DFT results

LaMnSi (No. 129), AFM, alternating (110) planes
functional: DFT-LDA
theoretical VBM–CBM gap: 0.00 eV

K3Bi2PS6 (P-3m1)
functional: DFT (r2SCAN)
remark: doubtful: the gap is so narrow that the bands may be crossed or inverted
theoretical VBM–CBM gap: 0.09 eV

AlGaPAs (No. 26), at 2 GPa
functional: PBE+D3
remark: doubtful: the k-points may have missed a band edge, or a crossing of bands
theoretical VBM–CBM gap: 1.13 eV

IrCo₃GeSi₃ (No. 146), +3% uniaxial deformation along [112̄0]
functional: DFT (PBE)
theoretical VBM–CBM gap: 0.00 eV

rutile GeO₂ (No. 136)
functional: GW (G0W0@PBE)
theoretical VBM–CBM gap: 3.28 eV
experiment: band gap 4.68 eV (rutile, 10 K, optical absorption)

WMo2S6, sheet
functional: DFT-LDA
theoretical VBM–CBM gap: 1.68 eV

ScPb2TaO6 (Amm2), -1% biaxial strain in the (001) plane
functional: DFT (PBEsol)
theoretical VBM–CBM gap: 2.77 eV

orthorhombic GeSe, -3% uniaxial deformation along [001]
functional: PBE0@PBE
theoretical VBM–CBM gap: 1.59 eV
experiment: unstrained GeSe (orthorhombic, Pnma): band gap 1.1 eV (indirect)

La₂TiGaS₆ (No. 225)
functional: DFT (PBE)
theoretical VBM–CBM gap: 0.00 eV

zinc-blende GaAs (F-43m), +1.5% biaxial strain in the (001) plane
functional: GW (G0W0@PBEsol)
theoretical VBM–CBM gap: 1.04 eV
experiment: unstrained GaAs (zincblende, F-43m): band gap 1.42 eV (297 K, earlier measurement quoted from literature)

Pd₃AgAuIn (No. 156), lattice parameters set to Pd₃AgCuIn values
functional: DFT (PBE)
theoretical VBM–CBM gap: 0.00 eV

Ga₃AlSb₄ (No. 25), +1.5% uniaxial deformation along [010]
functional: mBJ
theoretical VBM–CBM gap: 0.88 eV

SiSnO₄ (No. 65)
functional: HSE03
theoretical VBM–CBM gap: 3.74 eV

FeMnB₂ (No. 119)
functional: DFT (PBEsol)
theoretical VBM–CBM gap: 0.00 eV

Cs2LiGaH4F2 (C2/m), +2% uniaxial strain along [001]
functional: HSE06@PBE
theoretical VBM–CBM gap: 3.51 eV

perovskite KMgF₃ (No. 221)
functional: MS2
theoretical VBM–CBM gap: 7.76 eV

WMo₃SeTe₇ (No. 6)
functional: rev-vdW-DF2
theoretical VBM–CBM gap: 0.00 eV

ZrTiS₄ (No. 164), biaxially strained by -1.2% in the (0001) plane
functional: DFT (r2SCAN)
theoretical VBM–CBM gap: 0.30 eV

Ta₂NbVO₁₀ (No. 6), biaxially strained by -1% in the (100) plane
functional: DFT (r2SCAN)
theoretical VBM–CBM gap: 1.80 eV

layered hexagonal ScN, -3% uniaxial deformation along [0001]
functional: PBEsol0
theoretical VBM–CBM gap: 2.04 eV
experiment: unstrained ScN (Fm-3m): band gap 0.9 eV

wurtzite MgSe (P63mc), +5.4% shear strain between [0001] and [11-20]
functional: DFT (PBEsol)
theoretical VBM–CBM gap: 2.43 eV
experiment: unstrained MgSe (zincblende, F-43m): band gap 4.0 eV

SiGe (Imm2), on the lattice of SiSn
functional: AM05
theoretical VBM–CBM gap: 0.00 eV
experiment: Si0.5Ge0.5 (alloy, amorphous): optical gap 1.43 eV (film, hydrogenated a-Si,Ge:H, about 50 at.% Ge, magnetron sputtered, Tauc plot)

LaBi₂FeO₆ (No. 146), at 20 GPa
functional: LAK
theoretical VBM–CBM gap: 2.12 eV

Co₂SnSi (No. 44)
functional: DFT-LDA
theoretical VBM–CBM gap: 0.00 eV

Ge₃S₅Se (No. 156)
functional: PBE+D3(BJ)
theoretical VBM–CBM gap: 0.00 eV

Sr3HfTi2O9 (P4/mmm)
functional: HSEsol
theoretical VBM–CBM gap: 3.11 eV

SnPtS3Se (P3m1), -2.4% biaxial strain in the (0001) plane
functional: hybrid DFT (HSE06)
theoretical VBM–CBM gap: 1.25 eV

Sn₃BiSb₅Te₁₂, two-dimensional crystal
functional: DFT (PBEsol)
theoretical VBM–CBM gap: 0.58 eV

Li₂GeO₃ (No. 36), biaxially strained by +0.5% in the (010) plane
functional: HSE06@PBE
theoretical VBM–CBM gap: 5.36 eV
experiment: unstrained Li2GeO3 (Cmc21): optical gap 6.0 eV

SnSiGe₂ (No. 160), biaxially strained by -3% in the (0001) plane
functional: DFT (PBE)
theoretical VBM–CBM gap: 0.00 eV

MgZnO₂ (No. 6), biaxially strained by +1% in the (001) plane
functional: DFT (PBE)
theoretical VBM–CBM gap: 2.08 eV
experiment: Mg0.5Zn0.5O (alloy): band gap 4.5 eV (film, metastable solid solution)

Al3InP4 (P-43m), +0.5% uniaxial strain along [001]
functional: B3LYP
theoretical VBM–CBM gap: 3.03 eV